[HISS] ZnWO4 in P2/c: volume per atom = 10.9 Å^3/atom; vs experimental value: volume 11.03 Å³/atom (diffraction)